Calculated properties

According to vdW-DF2, CuHfSc₄ [P4/mmm] has a formation enthalpy of -0.08 eV per atom. At the PET-MAD-S 1.6 (machine-learned potential) level, ZnBeSi2As4 [I-4] shows a formation enthalpy of -0.28 eV per atom. According to SevenNet-0 (machine-learned potential), Al₇GeSr₂ [P4̄m2] has a formation enthalpy of -0.26 eV per atom. According to PBEsol, BGa₄N₆Y [P3m1] has a formation enthalpy of -0.53 eV per atom. According to LDA, Al₂GeO₆Zn [P3̄m1] (remark: doubtful: it includes the strain energy of another functional's geometry) has a formation enthalpy of -2.43 eV per atom. At the PBEsol level, Al₃GdIn [I4mm] (remark: not the ground state) shows a formation enthalpy of -0.21 eV per atom. According to r2SCAN, Mg2Ge4Te3Se3 [Cm] has a formation enthalpy of -0.41 eV per atom. At the PBEsol level, AlBaGaO₄ [Cc] shows a formation enthalpy of -2.67 eV per atom. According to PET-OMat-S (machine-learned potential), ordered Hg₀.₅Zn₀.₅S [Cm] has a formation enthalpy of -0.46 eV per atom. According to PBEsol, SrCa3Rh6Zn2 [R3m] has a formation enthalpy of -0.40 eV per atom. According to MACE-MPA-0 (machine-learned potential), potassium metagallate [P6₃/mmc] has a formation enthalpy of -1.82 eV per atom. According to r2SCAN, HfTi2Mg [P4/mmm] has a formation enthalpy of 0.17 eV per atom. According to PBEsol, CuInTe2 [I-42d] has a formation enthalpy of -0.22 eV per atom. In experiments on it, the formation enthalpy is -107.1 kJ/mol, or -0.2775 eV/atom. According to PBEsol, Al₄Ta₂Ti [I4/mmm] has a formation enthalpy of -0.22 eV per atom. At the HSE06 level, MgAuP [P4/nmm] (remark: doubtful: it includes the strain energy of another functional's geometry) shows a formation enthalpy of -0.26 eV per atom. According to PBEsol, Au₃La₂Zn [Pmm2] has a formation enthalpy of -0.73 eV per atom. At the HSE06 level, Rh10ZnCd [I4/mmm] shows a formation enthalpy of -0.05 eV per atom. According to LDA, NbSi₂Ta₂ [P4/mbm] (remark: doubtful: it includes the strain energy of another functional's geometry) has a formation enthalpy of -0.62 eV per atom. At the LDA level, BaCaCdO₃ [Cmcm] (remark: doubtful: it includes the strain energy of another functional's geometry) shows a formation enthalpy of -2.36 eV per atom. According to HSE06, As₂In₅N₃ [C2] has a formation enthalpy of 0.04 eV per atom. At the HSE06 level, Al₃PtSr [I4mm] shows a formation enthalpy of -0.73 eV per atom. At the PBEsol level, ordered In₀.₅Al₀.₅As₀.₂₅Sb₀.₇₅ [P3m1] shows a formation enthalpy of -0.12 eV per atom. According to r2SCAN, CLa₂N₂O₂ [P3̄m1] has a formation enthalpy of -2.35 eV per atom. At the MACE-MPA-0 (machine-learned potential) level, CrV₄ [R3̄m] shows a formation enthalpy of -0.05 eV per atom. At the MS2 level, Al₅RhTi₂ [Cmmm] (remark: doubtful: it includes the strain energy of another functional's geometry) shows a formation enthalpy of -0.57 eV per atom. At the LDA level, gamma-CuTi-type AgTi shows a formation enthalpy of -0.09 eV per atom. Measurements on it find a formation enthalpy of -3.199 kJ/mol (powder, direct synthesis calorimetry). According to r2SCAN, ordered KCaI₀.₅Br₂.₅ [P1] has a formation enthalpy of -2.23 eV per atom. According to r2SCAN, AlF₆Ir [R3̄] has a formation enthalpy of -2.66 eV per atom. At the optB88-vdW level, InMg₂Rh₃ [Cmmm] (remark: doubtful: it includes the strain energy of another functional's geometry) shows a formation enthalpy of -0.51 eV per atom. According to LDA, stannite Cu2HgSiTe4 [I-42m] has a formation enthalpy of -0.07 eV per atom. According to PET-MAD-S 1.6 (machine-learned potential), Sn2Si3C4Ge [P3m1] has a formation enthalpy of 0.44 eV per atom. At the LDA level, BaS₄SrTi [P2₁/m] (remark: doubtful: it includes the strain energy of another functional's geometry) shows a formation enthalpy of -2.07 eV per atom.